First-principles data

* Aurivillius-phase Bi2O9W2 (Pbcn), Cl-on-O substitution (Cl_O), defect on 8d at 0.09, 0.47, 0.99, under the growth conditions where it forms most easily: r²SCAN with HSE06 band edges formation energy (charge +1, Fermi level at VBM) -0.68 eV
* triclinic Hg2P2O7·2H2O (P-1), Mg-on-Hg substitution (Mg_Hg), Wyckoff position 2i (0.19, 0.23, 0.02), chemical potentials set by the decomposition products: r²SCAN with HSE06 band edges formation energy (charge +1, Fermi level at VBM) -0.23 eV, formation energy (charge 0, Fermi level at VBM) 0.68 eV
* orthorhombic O2Sr (Pnma), holes: HSE06 + SOC thermopower S with 1e+19 carriers/cm³ at 900 K 657 μV K⁻¹
* rhombohedral Co2IrPd (R-3m): r²SCAN + SOC magnetic anisotropy constant K 1.90 MJ/m³, magnetic anisotropy energy (MAE) 0.31 meV per magnetic atom, anisotropy field B_a 4.4 T, κ (magnetic hardness) 1.42, BH_max limit 235 kJ/m³
* chalcopyrite AgGaS2 (I-42d), on the r2SCAN structure: G0W0 from PBE computed minimum direct band gap 2.32 eV; vs measured: band gap = 2.7 eV (77 K, photoluminescence excitation)
* triclinic Ag2F8InSr (P-1): r²SCAN shifted to the HSE06 gap RI (long-wavelength limit) 2.69
* RbCr3O8 (C2/m), at 300 K: r²SCAN+U a-axis lattice thermal conductivity of a single 100 nm grain 1.6 W/(m·K), lattice thermal conductivity along the b axis within a single 100 nm grain 2.3 W/(m·K), c-axis κ_ph within one 100 nm crystallite 0.67 W/(m·K)
* a-Al2O3–SiO2–La2O3 (48.4 mol% Al2O3, 36.1 mol% SiO2, 15.6 mol% La2O3): r²SCAN+U with HSE06's shift (remark: a learned potential made the glass) computed Tauc gap 6.198 eV, n (λ = 633 nm) 1.710
* orthorhombic F5GaMg (C2221), Li-on-Mg substitution (Li_Mg), in the growth environment that most promotes this defect: r²SCAN with HSE06 band edges (remark: further charges may be stable) ΔH_f (E_F = E_VBM + E_g/2) -0.24 eV
* a-Se79Sb21: r²SCAN+D3 (remark: a learned potential made the glass; the network and its density may be an artifact of the potential) ΔE_form -0.046 eV per atom
* tetragonal BaGeP2 (I-42d): r²SCAN+rVV10 Ba root mean square displacement (1D RMSD) at 298 K 0.112 Å, Ge root mean square displacement (1D RMSD) at 298 K 0.091 Å, P root mean square displacement (1D RMSD) at 298 K 0.108 Å
* hexagonal TaTe8V3 (P-6m2): r²SCAN + SOC tantalum orbital moment m_orb for S ∥ c -0.040 Bohr magnetons, Ta orbital magnetic moment (spin quantization axis along a) 0.013 Bohr magnetons
* monoclinic Au2Ga2MgZn2 (C2/m): DFT-r2SCAN EFG asymmetry parameter η at the Mg site 0.33, electric field gradient (EFG) V_zz at gold nuclei 9.60 ×10²¹ V/m², EFG asymmetry parameter η at the Au site 0.01
* Sr2TiSnO6 (C2/m), electrons: HSE06 + SOC maximum power factor per unit relaxation time (PF/τ) for Seebeck magnitudes ≥ 100 μV/K at 300 K 3.1 ×10¹⁰ W/(m K² s)
* hexagonal B8Nb7Ru6 (P6/m): DFT-r2SCAN lowest bulk plasmon energy 22.84 eV, width of the hyperbolic region 0.00 eV
* rhombohedral Al2V3W3 (R32): r²SCAN + SOC vanadium orbital moment m_orb for S ∥ c -0.025 Bohr magnetons, V orbital magnetic moment (spin quantization axis along a) -0.023 Bohr magnetons
* Na2BeB2O5 (C2/c), interstitial B: r²SCAN with HSE06 band edges (remark: further charges may be stable) FWHM at 300 K of the luminescence from hole capture by a centre of charge 0 0.97 eV
* tetragonal Cd5OS4 (I-4m2), holes: HSE06 + SOC (PF/τ)_max (300 K) 10 ×10¹⁰ W/(m K² s), (PF/τ)_max (600 K) 24 ×10¹⁰ W/(m K² s), (PF/τ)_max (900 K) 43 ×10¹⁰ W/(m K² s)
* 15R-SZn, negative charge carriers (e⁻): HSE06 + SOC thermopower S with 1e+19 carriers/cm³ at 600 K -192 μV K⁻¹
* rhombohedral NiPd2Pt2 (R-3m): DFT-r2SCAN electric field gradient (EFG) V_zz at platinum nuclei 2.31 ×10²¹ V/m², EFG asymmetry parameter η at the Pt site 0.00
* Ga2AsSb(001)–CoSi interface: r²SCAN with HSE06 band edges (remark: this method failed a lab check: a barrier's change between two contacts on one III–V crystal; this method failed a lab check: a barrier's change between two nitrides or other such compounds on Si or Ge) Φ_Bn 0.09 eV, Φ_Bp 0.32 eV
* Zr2MnZn3 (R-3m): r²SCAN + SOC zirconium orbital moment m_orb for S ∥ c -0.025 Bohr magnetons, Zr orbital magnetic moment (spin quantization axis along a) -0.023 Bohr magnetons
* tetragonal CaHf2Pt2 (I4/mmm): DFT-r2SCAN magnitude of e²qQ/h at the Hf site 1672 MHz, highest-frequency Hf NQR line 358 MHz, electric field gradient (EFG) V_zz at platinum nuclei -19.8 ×10²¹ V/m², EFG asymmetry parameter η at the Pt site 0.00
* rhombohedral Ca2Hf7O16 (R-3), native O interstitial (O_i): r²SCAN with HSE06 band edges transition level ε(2+/+) measured from the VBM 0.38 eV